Calculated properties

At the PET-OMAD-S (machine-learned potential) level, CsCl-type AlPd (at 20 GPa) (remark: without LO-TO splitting) shows a highest optical phonon frequency at Γ of 303 cm^-1.

According to GGA-PBE, TiTaNbC3 in I4mm (-1% uniaxial strain along [110]) has a near-Fermi-level density of states (DOS, window half-width ≈ 0.2 eV) of 0.334 states/eV per atom, an energy difference ΔE with respect to the unstrained lattice of 2.257 meV atom⁻¹ and a σ (uniaxial, tension positive) of -6.418 GPa.

According to vdW-DF, Ga4Se3S in P3m1 (+3.6% shear strain between [11-20] and [0001]) has a hole effective mass mh* harmonically averaged over directions of 0.270 m₀.

According to GLLB-SC, ordered Sn0.5Ge0.5O2 in P-421m has a hole effective mass mh* harmonically averaged over directions of 2.173 m₀.

At the WC level, HfSF2 in P4/mmm shows a V/N of 20.6 Å3/atom.

At the LDA level, In2ScAl2N5 in R3m shows a hole effective mass mh* harmonically averaged over directions of 0.676 m₀.

At the GGA-PBE level, Cu2AlGaO4 in P-3m1 shows a me* of 0.52 m₀.

At the GGA-PBE level, rutile iridium(IV) oxide (-4.5% uniaxial deformation along [001]) shows a near-Fermi-level density of states (DOS, window half-width ≈ 0.2 eV) of 0.479 states/eV per atom.

In the lab, unstrained AgInO2 (3-layer polytype, R-3m) shows a highest zone-centre phonon of 614 cm⁻¹ (powder, Raman). At the PET-OMAD-S (machine-learned potential) level, 3R-silver indium oxide (biaxially strained by -1.2% in the (10-10) plane) (remark: without LO-TO splitting) shows a highest optical phonon frequency at Γ of 614 cm^-1.

At the GGA-PBEsol level, sodium octafluoroprotactinate in I4/mmm shows an εs of 6.8.

According to r²SCAN, octalithium stannate in P63cm has an elastic stiffness constant C33 of 132.2 GPa, an elastic stiffness constant C44 of 56.50 GPa, a ν (Hill average) of 0.247, a polycrystalline longitudinal sound velocity of 6.729 km s⁻¹, a vt (polycrystal) of 3.902 km s⁻¹ and an elastic Debye temperature θD of 601.9 K.

According to HSE, AlBN2 in P3m1 has a computed bandgap energy of 3.19 eV.

According to MACE-MPA-0 (machine-learned potential), CaCNSb in R3m has a frequency of the lowest Γ-point optical mode (negative values denote imaginary frequencies) of 87.84 cm^-1.

Experiment gives AlGaO3 (alloy, R-3c) a band gap of 6.45 eV (film, XPS energy-loss onset). At the vdW-DF2 level, monoclinic AlGaO3 in C2/m (biaxially strained by -2% in the (001) plane) shows a computed bandgap energy of 3.70 eV.

Experiment gives unstrained Te (P3221) a highest zone-centre phonon of 141 cm⁻¹ (Raman at room temperature). At the PBE+D3+SOC level, trigonal tellurium in P3121 (biaxially strained by +1% in the (0001) plane) (remark: without LO-TO splitting) shows a highest optical phonon frequency at Γ of 127 cm^-1.

According to GGA-PBEsol, A15 vanadium-gallium ((111)-layered antiferromagnetic order) has a V/N of 13.2 Å3/atom.

According to GGA-PBEsol, the Sr-Eu-Ru-Al compound SrEuRu4Al6 in P6/mmm has a computed bandgap energy of 0.00 eV.

Experiment gives CdTe (F-43m) a volume of 34.01 Å³/atom (diffraction). According to BLYP, hexagonal cadmium(II) telluride has a V/N of 38.6 Å3/atom.

At the PBE+D3(BJ) level, GaIn3Se2S2 in P3m1 shows a me* of 0.11 m₀.

According to r²SCAN, ordered Ge0.5Si0.5O2 in P321 has a computed bandgap energy of 4.24 eV.

According to LDA, cubic PbZrO3 in Pm-3m (remark: without LO-TO splitting) has a highest optical phonon frequency at Γ of 590 cm^-1.

At the HSE03 level, the Zr-Ti-Co-Bi compound ZrTiCo2Bi2 in P-4m2 shows a computed bandgap energy of 1.06 eV.

At the PET-OMat-S (machine-learned potential) level, ordered Mg0.2Hg0.8S in I-4m2 (remark: without LO-TO splitting) shows a highest optical phonon frequency at Γ of 328 cm^-1.

At the CHGNet 0.3.0 (machine-learned potential) level, the Fe-Co-Ni compound Fe7Co4Ni3 in P4/mmm (-0.75% uniaxial deformation along [001]) shows an energy difference ΔE with respect to the unstrained lattice of 0.138 meV atom⁻¹ and a σ (uniaxial, tension positive) of -0.495 GPa.